Simulation summary

With PBEsol, we obtain for Pt₄PdCo₇ (P1̄) an electronic DOS in a window of about ±0.4 eV centered on the Fermi energy of 1.137 states/eV per atom, a near-EF spin polarization of -56.00 % and a largest local magnetic moment (spin contribution) of 1.785 μB.
Calculations on HfRh5 (Cmmm) (+1% biaxial strain in the (001) plane) with HSE06 yield a calculated band gap of 0.00 eV.
With r²SCAN+D3(BJ), we obtain for anti-CdCl2-type dicesium oxide (biaxially strained by +1.5% in the (0001) plane) (remark: without LO-TO splitting) a maximum zone-center phonon frequency (no LO-TO splitting) of 268 cm^-1.
When LaCuO3 (P4/mmm) at ambient pressure is measured, the volume is 11.59 Å³/atom (diffraction). With HSE12s, we obtain for LaCuO3 (Pm-3m) (at 16 GPa) an average volume per atom of 10.4 Å3/atom.
With SevenNet-l3i5 (machine-learned potential), we obtain for Ta₃CP (Cmcm) an average volume per atom of 14.3 Å3/atom.
Calculations on PtSn (Pm3̄m) with MS0 yield an electronic DOS in a window of about ±0.2 eV centered on the Fermi energy of 0.457 states/eV per atom, an average Fermi velocity of 7.857 10⁵ m/s and a structural energy difference relative to the P63/mmc form of 469.9 meV atom⁻¹.
With vdW-DF-C09, we obtain for calcium disulphide (CaS₂) (Pa3̄) a polycrystalline P-wave velocity of 5.359 km s⁻¹, an isotropic aggregate VS of 2.427 km s⁻¹ and a Debye temperature from elastic wave velocities of 283.7 K.
Calculations on BaMgAg₂Nb₂O₈ (P3̄) (lattice fixed to that of BaMgAg₂As₂O₈) with r2SCAN yield a bulk modulus K of 123 GPa.
With r2SCAN, we obtain for Ba₂CoB₂O₆ (R3̄m) (biaxially strained by +3.6% in the (0001) plane) a near-EF spin polarization of -100 %, a largest local magnetic moment (spin contribution) of 2.685 μB and an average of the two in-plane principal stresses (tension taken as positive) of 9.880 GPa.
With PBEsol, we obtain for Sc2Ti2CrAl3 (I-4m2) a formation energy of -0.26 eV per atom.
Calculations on H2CdF4 (C2/m) with r²SCAN+D3(BJ) (remark: doubtful) yield an average volume per atom of 10.5 Å3/atom.
Calculations on ThFe₂Si₂ (I4/mmm) (uniaxial [100] strain of -3.6%, laterally clamped) with PBEsol yield an electronic DOS in a window of about ±0.2 eV centered on the Fermi energy of 0.633 states/eV per atom, a strain-induced change in total energy of 17.58 meV atom⁻¹ and a uniaxial stress (tension positive) of -10.46 GPa.
Calculations on Ta2RuPt (Cmmm) (-0.8% uniaxial strain along [001]) with r²SCAN-L yield an electronic DOS in a window of about ±0.2 eV centered on the Fermi energy of 0.540 states/eV per atom.
Calculations on Ta₃Nb₄ (I4/mmm) with PBEsol yield a lowest ω_opt(Γ) (< 0 if imaginary) of 39.32 cm^-1.
With PET-OMat-S (machine-learned potential), we obtain for MgZnO2 (Cm) (-0.8% biaxial strain in the (001) plane) an average volume per atom of 12.2 Å3/atom.
Calculations on TlGaAl3O8 (Cm) with LDA (remark: doubtful: the average over energy may be far from the value at the Fermi level itself, and can even change the other way) yield an electronic DOS in a window of about ±0.4 eV centered on the Fermi energy of 0.421 states/eV per atom.
With HSE06, we obtain for NiTa₂Se₆ (C2/m) (pressure: 1.5 GPa) an electronic DOS in a window of about ±0.2 eV centered on the Fermi energy of 0.139 states/eV per atom.
With r2SCAN, we obtain for ScAg₅ (C2/m) ((010) biaxial strain, ε∥ = +2%, ε⊥ = 0) a mean distance to the closest neighbouring atom of 2.930 angstrom, a d_min(Ag–first shell) of 2.918 angstrom and a largest Ag–ligand distance in the first coordination shell of 3.091 angstrom.
Calculations on LuCu2GeP (I4mm) with r2SCAN yield an average volume per atom of 15.5 Å3/atom.
Calculations on Co₄AgRu₅ (P4/mmm) (uniaxially strained by +1% along [100]) with PBEsol yield a calculated band gap of 0.00 eV.
Calculations on TiSn2S4Se2 (C2/m) with HSE06 yield a calculated lowest direct band-gap energy E_dir of 1.087 eV.
In the lab, MgSiN2 (Pna21) shows a smallest direct gap of 6.35 eV (film, optical transmittance). With TASK, we obtain for orthorhombic magnesium silicon nitride (Pna2₁) (uniaxial [001] strain of +1.6%, laterally clamped) a calculated lowest direct band-gap energy E_dir of 6.210 eV.
With r2SCAN, we obtain for RuNi₂Si₄ (R3̄m) an electronic DOS in a window of about ±0.2 eV centered on the Fermi energy of 0.422 states/eV per atom.
With HSE06, we obtain for Si₄CSn₂Ge (P1) (ordered, space group Cm, 67% unlike pairs) a calculated band gap of 0.00 eV.